Formula & Symmetry & Case & lab value & Method & Result \\
\hline
Cr$_{3}$BN & Cmcm & - & - & DFT-r2SCAN & formation energy per atom -0.36 eV/atom \\
Tl$_{2}$AgInSb$_{2}$Te$_{2}$Se$_{4}$ & P-3m1 & - & - & DFT-r2SCAN & static ε$_{r}$ 99.4 \\
MgCdSb4 & F222 & temperature: 600, bands: hse06, carriers: holes, doping: 19 & - & strained cells' levels (r2SCAN, without spin-orbit coupling) & hole deformation potential 1.2 eV \\
chalcopyrite MgSiN$_{2}$ & - & - & MgSiN2 (Pna21): density 3140 kg/m³ (ceramic, 300 K) & DFT-r2SCAN & theoretical density 3.17 g/cm^3; formation energy ΔE$_{cp}$ relative to the most competing phases 33 meV atom⁻¹; cohesive energy E$_{c}$ 5.32 eV/atom \\
MgCu2Ge & Cmcm & - & - & DFT-r2SCAN & r2SCAN square-wire resistivity ρ (w = 8 nm, T = 300 K) 12.8 μΩ cm \\
Cu3Sn2Sb & P63/mmc & (10-10) surface & - & DFT-r2SCAN & surface energy per unit area 0.68 J/m2 \\
SmAc$_{3}$Be$_{4}$O$_{10}$ & P1 & - & - & r2SCAN, of the electrons alone, at long wavelengths & birefringence Δn 0.046; RI 2.007 \\
LiYVWO$_{6}$ & P2$_{1}$ & - & - & r2SCAN+U & formation energy per atom -2.76 eV/atom \\
InS & C2/c & - & InS (Pnnm): volume 23.29 Å³/atom (diffraction) & DFT-r2SCAN & volume 28.0 Å3/atom \\
ThNiSi & P63/mmc & - & - & DFT-r2SCAN & formation energy per atom -0.82 eV/atom \\
Be2PoTe & P3m1 & - & - & r2SCAN+rVV10 & shear modulus G 38 GPa; Young modulus 94 GPa \\
MgZnGeO4 & P4122 & - & - & DFT-HSE06 & calculated band-gap energy 4.73 eV \\